Simulation summary

## L10 PtZn (P4/mmm), at 6 GPa
DFT-PBE results
density of states within about 0.2 eV of the Fermi level: 0.217 states/eV per atom
mean Fermi velocity: 11.61 10⁵ m/s

## In2PBr (P-6m2)
rev-vdW-DF2 results
formation energy: -0.21 eV/atom

## cubic SrTiO₃ (Pm3̄m)
DFT-PBE results
shear modulus (Hill average): 109.1 GPa
Young's modulus (Hill average): 269.7 GPa
elastic constant C11: 314.2 GPa
elastic constant C12: 98.78 GPa
elastic constant C44: 110.0 GPa
experiment: shear modulus 117 GPa (perovskite, isotropic aggregate), Young's modulus 285 GPa, C11 316 GPa (cubic perovskite), C12 102.5 GPa (single crystal, 293 K, ultrasonic), C44 121.5 GPa (cubic, single crystal, 298 K)

## Pb₃C₂Ge (P3m1), +3% uniaxial deformation along [0001]
DFT-PBEsol results
volume: 22.5 Å³/atom

## Ti₃Sn (Pm3̄m), -1.5% uniaxial deformation along [001]
DFT-PBEsol results
density of states within about 0.2 eV of the Fermi level: 1.366 states/eV per atom
mean Fermi velocity: 1.916 10⁵ m/s
energy relative to the unstrained cell: 0.242 meV/atom
uniaxial stress, positive in tension: -0.229 GPa

## stannite Cu₂HgSiTe₄
SevenNet-0 (machine-learned potential) results
formation energy: -0.14 eV/atom

## Ga₈PAs₇ (Cm), +1.8% shear, axes [001] and [010]
GFN1-xTB (tight binding) results
energy relative to the unstrained cell: 0.760 meV/atom
shear stress: 0.577 GPa

## Y₄AgHg₂In (R3̄m)
DFT-PBEsol results
volume: 24.5 Å³/atom

## PtRh₂Ni₃Al₆ (Pmm2), (100) plane strained biaxially by +4.5%, remaining dimensions unchanged
DFT-PBE results
density of states within about 0.4 eV of the Fermi level: 0.454 states/eV per atom

## KCrP₂O₇ (C2)
DFT-PBEsol results
density: 2.679 g/cm³
mean distance to the nearest neighbour: 1.681 Å
lattice constant a: 7.041 Å
lattice constant b: 8.234 Å
lattice constant c: 5.699 Å
β of the conventional cell: 96.13 °

## ZrMo₃S₈ (Pmm2), +1.2% (010) biaxial strain
GFN1-xTB (tight binding) results
remark: doubtful: it relaxed to a cell whose proportions differ from the given one's by over 8%
volume: 19.0 Å³/atom

## LaYAl₂O₆ (P3̄m1)
DFT (LDA) results
remark: doubtful: it includes the strain energy of another functional's geometry
formation energy: -3.47 eV/atom

## AlB₂N₂Sb (Cm)
rVV10 results
remark: without LO-TO splitting
highest zone-center phonon frequency: 1150 cm-1

## MoSeTe (P3m1), +1.5% biaxial strain in the (0001) plane
PBE+D3(BJ) results
volume: 22.4 Å³/atom

## karrooite (MgTi2O5) (Cmcm), +2% biaxial strain in the (001) plane
GFN1-xTB (tight binding) results
energy relative to the unstrained cell: 6.484 meV/atom
mean in-plane stress, positive in tension: 5.053 GPa

## SnSi₇C₈ (Pm)
PET-OMAD-S (machine-learned potential) results
shear modulus (Hill average): 151.2 GPa
Young's modulus (Hill average): 362.7 GPa
Poisson's ratio (Hill average): 0.199
Vickers hardness (empirical estimate): 22.84 GPa
longitudinal speed of sound in a polycrystal: 10.18 km/s
transverse speed of sound in a polycrystal: 6.239 km/s